DFT-r2SCAN gives CdCaF4 [R-3m, No. 166] an average volume per atom of 13.2 A^3/atom.
DFT-HSE06 gives Li7N2H [P-6m2, No. 187] a calculated energy gap of 2.30 eV.
r2SCAN+rVV10 gives CaMn2As2 [P-3m1] a crystal density of 4.69 g/cm^3, an energy relative to the most stable decomposition products of -162 meV atom⁻¹ and an atomisation energy per atom of 3.96 eV/atom.
the Bethe-Salpeter equation (on r2SCAN's bands) gives Hg3SO4 [Cm, No. 8] a BSE-calculated electron–hole binding energy of the lowest-lying spin-singlet exciton of 0.311 eV and a first bright exciton energy above S1 of 0.000 meV.
DFT-HSE06 gives Cu2SnS2 [P-3m1] a calculated Eg (direct) of 0.61 eV.
DFT-r2SCAN predicts that KCuO2 [Cmcm] (temperature: 300) has a τ_4ph⁻¹/τ_tot⁻¹ for heat-carrying modes (r2SCAN-BTE, T = 300 K) of 16 % and a phonon mean-free-path at a normalised accumulated thermal conductivity of 0.5 at room temperature (Peierls–Boltzmann equation, r²SCAN) of 8.0 nm.
DFT-r2SCAN gives AlYb2Ge2 [P4/mbm, No. 127] an average volume per atom of 21.0 A^3/atom.
When WO3 (P4/ncc) is measured, the volume is 13.74 Å³/atom (diffraction). DFT-r2SCAN predicts that alpha-WO3 [P4/ncc, No. 130] has an average volume per atom of 13.5 A^3/atom.
PBE+D3 gives ZrIBr [P21/m, No. 11] a net spin moment of 0.00 μB per atom.
r2SCAN+rVV10 predicts that PtLu2CO2 [Immm, No. 71] has a crystal density of 11.46 g/cm^3, an energy relative to the most stable decomposition products of 196 meV atom⁻¹, an atomisation energy per atom of 7.12 eV/atom and a Fermi-level density of states of 0.13 per eV per atom.
r2SCAN+D4 predicts that NbHf2HS6 [P63/mmc, No. 194] has a smallest principal effective mass of holes of 0.33 m₀, a separation ΔE between the top valence band and the next lower band at the hole band edge of 0.00 eV and an average in-plane hole effective mass of 0.33 m₀.
r2SCAN+rVV10 gives Mo2IrB2 [Immm] a crystal density of 12.02 g/cm^3, an energy relative to the most stable decomposition products of 51 meV atom⁻¹, an atomisation energy per atom of 6.87 eV/atom and a Fermi-level density of states of 0.45 per eV per atom.
r2SCAN+rVV10 with independent particles and HSE06's gap, where absorption reaches 1 per μm predicts that MoSi2P2Te2 [P-6m2] (remark: by direct transitions alone, 0.72 eV above the indirect gap) has an E(α = 1 μm⁻¹) of 1.55 eV.
DFT-r2SCAN gives MgZrF6 [R-3] (remark: without LO-TO splitting) a highest-frequency Γ mode without LO–TO splitting of 648 cm^-1.
DFT-HSE06 gives OsCaNa2H6 [R-3, No. 148] a calculated Eg (direct) of 3.95 eV.
DFT (LDA) predicts that AlBeRe3Si4 [Cm, No. 8] has a TDDFT absorption depth at 30.4 nm of 72.4 nm, a TDDFT absorption depth at 58.4 nm of 11.1 nm, a TDDFT reflectance at 30.4 nm of 0.35 % and a TDDFT reflectance at 58.4 nm of 41.5 %.
DFT-r2SCAN gives Ta2Cu3Tl3S8 [C2, No. 5] a me* of 1.42 m₀.
DFT-r2SCAN predicts that MnLuC2 [P63/mmc, No. 194] (no spin) has an average volume per atom of 10.8 A^3/atom.
DFT-r2SCAN gives Bi2PtLi [P-3m1, No. 164] a crystal density of 11.05 g/cm^3, an energy relative to the most stable decomposition products of -18 meV atom⁻¹, an atomisation energy per atom of 3.38 eV/atom and a Fermi-level density of states of 0.29 per eV per atom.
DFT-r2SCAN gives LaNaGe [Pnma, No. 62] an average volume per atom of 27.2 A^3/atom.
DFT-HSE06 gives antifluorite Mg2Ge a net spin moment of 0.00 μB per atom.
derived from harmonic phonons (r2SCAN+U, with PBE+U's Born charges) gives MoLiF4 [Cmmm, No. 65] a harmonic CV per unit volume at 298 K from r2SCAN with a Hubbard U correction of 2.88 MJ/(m³·K).
DD-r2SCANH with spin-orbit coupling predicts that Ba(N3)2 [C2/m] has a bandgap difference (lowest direct − fundamental, DD-r2SCANH) of 0.00 eV.
DFT-PBEsol predicts that AlB2 [P6/mmm] has a ξ0 (clean limit) of 969 nm, a twice the first moment of the Eliashberg function α²F(ω) of 1473 meV², a superconducting gap variation over the Fermi surface of 106 %, a λL (clean limit) of 26 nm and a logarithmic average phonon frequency ω_log of 47.7 meV.
DFT-HSE06 gives CrRbSe [P4/nmm, No. 129] a calculated Eg (direct) of 0.41 eV.
r2SCAN+rVV10 gives CdZn(OH)4 [P-3m1] a DOS effective mass of electrons mde of 0.35 m₀, an electron effective mass in the lightest direction of 0.31 m₀, a maximum directional electron effective mass of 0.46 m₀, a vertical energy gap from the conduction band edge to the next band up of 2.80 eV, a DOS effective mass md* for holes of 4.91 m₀ and a smallest principal effective mass of holes of 1.06 m₀.
DFT-r2SCAN predicts that La3Ca2Ge3 [P63/mcm, No. 193] has an absolute value of the spin polarization at EF of 48 %.
DFT-PBEsol gives Co2TcNb3 [Fmm2, No. 42] a logarithmic average phonon frequency ω_log of 17.8 meV, a λL (clean limit) of 76 nm, a ξ0 (clean limit) of 34 nm, a superconducting gap variation over the Fermi surface of 33 %, a twice the first moment of the Eliashberg function α²F(ω) of 301 meV² and a depairing critical current density in the clean limit of 51 MA/cm².
Experiment gives Na2Si2O5 (SOL-A) a formation enthalpy of -590.36 kcal/mol (298 K). DFT-r2SCAN gives Na2Si2O5 [R32, No. 155] an E_form of -2.66 eV/atom.
DFT-r2SCAN predicts that OsBaN2 [P4/mmm, No. 123] has an average volume per atom of 16.4 A^3/atom.
DFT-r2SCAN predicts that SrTiSi2O7·3H2O [P1, No. 1] has a crystal density of 3.03 g/cm^3 and an atomisation energy per atom of 5.11 eV/atom.
DFT-r2SCAN gives CdMg2P2 [P-3m1, No. 164] a mean effective mass m* of the heavier charge carrier of 0.58 m₀.